Calculated properties

Calculations on akimotoite (magnesium metasilicate) with PBE (remark: doubtful) yield a hole conductivity effective mass (directional harmonic mean) of 2.392 m_0. With PBEsol, we obtain for the Mn-Co-Ni compound Mn2CoNi (space group Pmmm, #47) ((001) in-plane biaxial strain of -1.5%, no out-of-plane cell relaxation) a net magnetic moment μ of 0.00 μ_B/atom. Calculations on VFeP (vanadium iron phosphide) (space group F-43m, #216) with AM05 (remark: doubtful: the gap is so narrow that the bands may be inverted) yield a conduction-band effective mass of 0.40 m_0. Calculations on Pb2HfTiO6 (lead hafnium titanium oxide) (space group Pmm2, #25) with MACE-MPA-0 (machine-learned potential) (remark: without LO-TO splitting) yield a highest optical phonon frequency at Γ of 690 cm^-1. Calculations on InGaSe2 (space group R3m) (+3% biaxial strain in the (0001) plane, other dimensions held) with PBE+D3(BJ) yield a lowest Γ-point phonon frequency excluding acoustic modes (imaginary reported as negative) of 45.54 cm^-1. With optB88-vdW, we obtain for CaFCl (space group P4/nmm, #129) (under biaxial strain of -0.75% in the (001) plane) (remark: doubtful) a hole conductivity effective mass (directional harmonic mean) of 1.778 m_0. Calculations on TaPt3S2Se6 (space group Pm, #6) (under biaxial strain of +2% in the (010) plane) with LDA yield an average DOS within approximately ±0.4 eV of the Fermi level of 0.256 states/eV per atom. With PBE0@PBE, we obtain for Zr3HfO8 (zirconium hafnium oxide) (space group I-42m, #121) a calculated bandgap of 6.87 eV. With LDA, we obtain for Sr2YTaF12 (strontium yttrium tantalum fluoride) (space group C222, #21) an atomic volume of 13.4 Å³/atom. With r2SCAN, we obtain for HfZr2TiO8 (hafnium zirconium titanium oxide) (space group I-42m, #121) (uniaxial [001] strain of +0.8%) (remark: doubtful) a conduction-band effective mass of 3.01 m_0. With HSE06@PBE, we obtain for a sheet of Ga4Te2SeS (-1.2% biaxial strain in its plane) a calculated minimum direct energy gap of 2.262 eV. With PW91, we obtain for Ga3AlP4 (gallium aluminum phosphide) (space group Amm2, #38) (under biaxial strain of -2% in the (001) plane) a conduction-band effective mass of 0.34 m_0. Calculations on palladium(IV) oxide (space group P4_2/mnm, #136) (at 8 GPa) with CHGNet 0.3.0 (machine-learned potential) yield an atomic volume of 10.7 Å³/atom. With PBEsol, we obtain for GaB2N3 (space group Imm2, #44) (under biaxial strain of -1.6% in the (001) plane) an ε(0) of 9.1. With HSE06, we obtain for Ga3Al3As5Sb (space group P3m1, #156) (under biaxial strain of +2% in the (0001) plane) a calculated minimum direct energy gap of 0.563 eV. With MS2, we obtain for Nb2W5 (space group C2/m) an average DOS within approximately ±0.2 eV of the Fermi level of 0.415 states/eV per atom. Calculations on TiSn3S3Se5 (space group P3m1, #156) with MACE-MPA-0+D3(BJ) (machine-learned potential) yield a B_0 of 31 GPa. Calculations on Al4P3As (space group P-4m2, #115) with AM05 (remark: without LO-TO splitting) yield a highest optical phonon frequency at Γ of 461 cm^-1. With PBEsol, we obtain for ScInN2 (scandium indium nitride) (space group P4/mmm, #123) (uniaxial [001] strain of -1.5%) an atomic volume of 11.8 Å³/atom. Calculations on HfZrGe2O8 (space group C2/m, #12) (uniaxial [010] strain of +1%) with AM05 yield a hole conductivity effective mass (directional harmonic mean) of 1.726 m_0. With PET-OMat-S (machine-learned potential), we obtain for the Co-Cu compound CoCu (space group Imma, #74) a B_0 of 170 GPa. Calculations on Ga2AlSbAs2 (space group Cm, #8) with PBE0@PBE yield a calculated bandgap of 1.81 eV. Calculations on Mn2RuPtSb2 (manganese ruthenium platinum antimonide) (space group Pmn2_1, #31) with PBEsol yield an E_f of 0.03 eV per atom. Calculations on Sn3GeO8 (space group Pmmm, #47) (under biaxial strain of -1.5% in the (001) plane) with rigid-ion Morse (force field) yield an atomic volume of 11.1 Å³/atom. Calculations on HfZr4C2N3 (space group Cm, #8) (under biaxial strain of -2.4% in the (001) plane) with PET-MAD-S 1.6 (machine-learned potential) yield a ΔE vs. the undeformed cell of 22.26 meV atom⁻¹ and a mean in-plane stress σ_∥ (positive = tensile) of -12.45 GPa. With PBE0@PBE, we obtain for Zr3GeO8 (space group Pmmm, #47) a calculated minimum direct energy gap of 3.868 eV. With LDA, we obtain for Mg2SnSiN4 (space group I-4) (+1.5% uniaxial strain along [100], other dimensions held) a lowest Γ-point phonon frequency excluding acoustic modes (imaginary reported as negative) of 229.8 cm^-1. Calculations on galena (lead monosulfide) (space group Fm-3m, #225) (under biaxial strain of +1.5% in the (001) plane) with PBE yield a lowest Γ-point phonon frequency excluding acoustic modes (imaginary reported as negative) of -46.88 cm^-1. Calculations on ZrHfO4 (zirconium hafnium oxide) (space group Pnc2, #30) with r2SCAN yield a calculated minimum direct energy gap of 5.025 eV. Calculations on GeSi7 (space group P-43m) with LDA yield a Poisson's ratio (Voigt–Reuss–Hill average) of 0.230, a Vickers hardness (empirical model) of 9.337 GPa, a polycrystalline longitudinal elastic wave velocity v_l of 7.954 km s⁻¹, a transverse sound velocity v_t of the polycrystalline aggregate of 4.708 km s⁻¹ and a Debye temperature from elastic constants of 571.7 K. With PET-MAD-S 1.6 (machine-learned potential), we obtain for Sc4InN5 (scandium indium nitride) (space group C2/m, #12) (under biaxial strain of -0.8% in the (001) plane) a ΔE vs. the undeformed cell of 1.946 meV atom⁻¹ and a mean in-plane stress σ_∥ (positive = tensile) of -3.443 GPa. With PBE+SOC, we obtain for wurtzite magnesium telluride (at 3 GPa) an atomic volume of 32.0 Å³/atom. Measurements on MgTe (P63mc) at ambient pressure find a volume of 32.42 Å³/atom (diffraction).